Computed values

LDA gives Y4GaPS2 (P2/m) a density of states N(E) averaged over approximately EF ± 0.2 eV of 0.296 states/eV per atom.

PBEsol+SOC gives Pt3Rh (P-6m2) (using the Pt3Au cell parameters) a magnetic moment of 0.11 Bohr magnetons per atom.

HSE06 predicts that Lu2CrAuC (P4/mmm) (at 4 GPa) has a density of states N(E) averaged over approximately EF ± 0.2 eV of 0.295 states/eV per atom and a degree of spin polarisation around EF of 1.66 %.

PBEsol+DMFT gives AgMn2InTe4 (I-42m) (-0.75% (001) biaxial strain) a maximum long-time d-shell magnetic moment in the paramagnetic phase of 4.814 μB and a maximum short-time (τ = 0) d-shell moment of 4.834 μB.

LDA gives LiNbPtHg (F-43m) a computed Eg^dir of 0.899 eV.

optB88-vdW gives K3Ta2BiO9 (P-3m1) a mean atomic volume of 13.6 A^3/atom.

r2SCAN gives YScB4 (P6/mmm) a formation enthalpy of -0.77 eV per atom.

r2SCAN predicts that RbLiZn3O4 (Cm) has a mean atomic volume of 12.6 A^3/atom.

r2SCAN gives HfReB2 (Amm2) a ρ of 14.46 g/cc, a mean nearest-neighbor separation of 2.106 Å, a lattice constant a of 3.124 Å, a unit cell dimension b of 3.272 Å, a c-axis length of 8.679 Å and a mean distance between the rhenium site and the 6 closest atoms of 2.360 Å.

PBEsol predicts that YAgSe2 (P3m1) has a lowest zone-center optical phonon frequency (negative if imaginary) of 63.69 cm-1, an average high-frequency dielectric constant of 8.642 and a direction-averaged n(0) of 2.940.

HSE06 gives Zr3RhIn3Ge2 (P-62m) (remark: doubtful: it includes the strain energy of another functional's geometry) a formation enthalpy of -0.54 eV per atom.

HSE06 predicts that V2AlC MAX phase (-0.5% (11-20) biaxial strain) has a density of states N(E) averaged over approximately EF ± 0.2 eV of 0.414 states/eV per atom, a ΔE vs. the undeformed cell of 0.766 meV/atom and a ⟨σ∥⟩ (tension positive) of -2.151 GPa.

PBEsol predicts that RbScC2S4O2 (P-1) has an average high-frequency dielectric constant of 4.993 and a direction-averaged n(0) of 2.234.

PBEsol predicts that TaNiSi (F-43m) (-2% (001) biaxial strain) (remark: without LO-TO splitting) has a maximum zone-center phonon frequency (no LO-TO splitting) of 333 cm-1.

r2SCAN gives Ba2MoO4 (I4/mmm) a formation enthalpy of -2.67 eV per atom.

r2SCAN+rVV10 gives Cd2Mg3S2Te3 (R3m) a reciprocal of the direction-averaged inverse hole effective mass of 0.381 m_e.

PET-MAD-S 1.6 (machine-learned potential) predicts that LiBeAs (P63mc) has a formation enthalpy of -0.54 eV per atom.

PBEsol gives Hf2GaC (R-3m) (under uniaxial strain of -0.75% in the [11-20] direction) a mean atomic volume of 15.8 A^3/atom.

r2SCAN predicts that MgCd2Ir2Ag (I4mm) has a ρ of 12.29 g/cc, a mean nearest-neighbor separation of 2.747 Å, a lattice constant a of 4.579 Å, a c-axis length of 19.11 Å, an average distance from Mg to its 14 nearest neighbors of 2.962 Å and an average distance from Cd to its 14 nearest neighbors of 2.981 Å.

LDA predicts that In2AlPSb2 (I-4m2) has a bulk modulus B of 56 GPa.

rVV10 predicts that CdSn2IBr5 (Cm) has a ρ of 4.756 g/cc, a mean nearest-neighbor separation of 2.947 Å, a lattice constant a of 14.69 Å, a unit cell dimension b of 4.281 Å, a c-axis length of 9.860 Å and a cell angle beta (conventional cell) of 99.25 °.

PET-OMat-S (machine-learned potential) predicts that PtPdNi2Si2 (P4mm) has a bulk modulus B of 194 GPa.

r2SCAN predicts that K2NaLiZn2O4 (Cm) (using the Rb2NaLiZn2O4 cell parameters) has a static k value of 13.6.

HISS+SOC predicts that InGa2Te2Se (Cm) (biaxially strained by +3% in the (001) plane, cell otherwise fixed) has a computed Eg^dir of 1.830 eV.

SevenNet-0 (machine-learned potential) gives Mn3Si (Pm-3m) a mean atomic volume of 11.3 A^3/atom. Experiment gives Mn3Si (Fm-3m) a volume of 11.67 Å³/atom (diffraction).

LDA predicts that LaNiBi (F-43m) has a lowest zone-center optical phonon frequency (negative if imaginary) of 122.3 cm-1.

GFN1-xTB (tight binding) gives In4As2PSb (I-4) (remark: without LO-TO splitting) a maximum zone-center phonon frequency (no LO-TO splitting) of 317 cm-1.

PET-OMat-S (machine-learned potential) gives Ti2NAs (P63/mmc) a lowest zone-center optical phonon frequency (negative if imaginary) of 121.8 cm-1.

PBEsol predicts that MgSiAs2 (Cm) (remark: without LO-TO splitting) has a maximum zone-center phonon frequency (no LO-TO splitting) of 420 cm-1.

GW (G₀W₀@r2SCAN) predicts that KMg4Sb3 (R-3m) (+3% (0001) biaxial strain) has a computed Eg^dir of 1.484 eV.

rVV10 gives PbZnSSe (P63mc) (under 1 GPa) a lowest zone-center optical phonon frequency (negative if imaginary) of 18.33 cm-1.

PBEsol gives RbFeIrAs2 (I-4m2) a largest single-site spin moment (m_max) of 0.445 μB.